- AlCo₂Ta (Fm3̄m, no. 225), biaxially strained by -1% in the (001) plane: PBEsol+SOC electronic DOS in a window of about ±0.2 eV centered on the Fermi energy 0.506 states/eV per atom, max. atomic spin moment m_s 0.940 μ_B, maximum absolute local orbital moment 0.052 μ_B; vs experiment: unstrained AlCo2Ta (Fm-3m): ordered moment 0.75 μB (for Co)
- RuNiZr₂ (Pmc2₁, no. 26): optB88-vdW electronic DOS in a window of about ±0.2 eV centered on the Fermi energy 0.585 states/eV per atom
- SnSc₄Se₃ (Cmmm, no. 65), biaxially strained by -2.25% in the (010) plane: DFT (r2SCAN) electronic DOS in a window of about ±0.2 eV centered on the Fermi energy 0.430 states/eV per atom, mean biaxial stress (tension positive) -5.232 GPa
- Ti₂WHfSi₄ (Pmm2, no. 25): DFT (PBEsol) electronic DOS in a window of about ±0.2 eV centered on the Fermi energy 0.473 states/eV per atom
- ZrRu2N (P4/nmm): DFT (r2SCAN) electronic DOS in a window of about ±0.2 eV centered on the Fermi energy 0.709 states/eV per atom, spin polarisation in the vicinity of the Fermi level -19.05 %, max. atomic spin moment m_s 0.957 μ_B
- CuMgSTe (P4/mmm, no. 123), at p = 3 GPa: MS-B86bl electronic DOS in a window of about ±0.2 eV centered on the Fermi energy 0.398 states/eV per atom, mean carrier speed at the Fermi energy 5.300 10⁵ m/s
- Al₂CoPt₂ (I4/mmm, no. 139): TASK electronic DOS in a window of about ±0.2 eV centered on the Fermi energy 0.671 states/eV per atom, spin polarisation in the vicinity of the Fermi level -62.50 %, max. atomic spin moment m_s 2.062 μ_B
- U2PN2 (I4/mmm): hybrid DFT (HSE06) electronic DOS in a window of about ±0.2 eV centered on the Fermi energy 0.378 states/eV per atom, spin polarisation in the vicinity of the Fermi level 95.15 %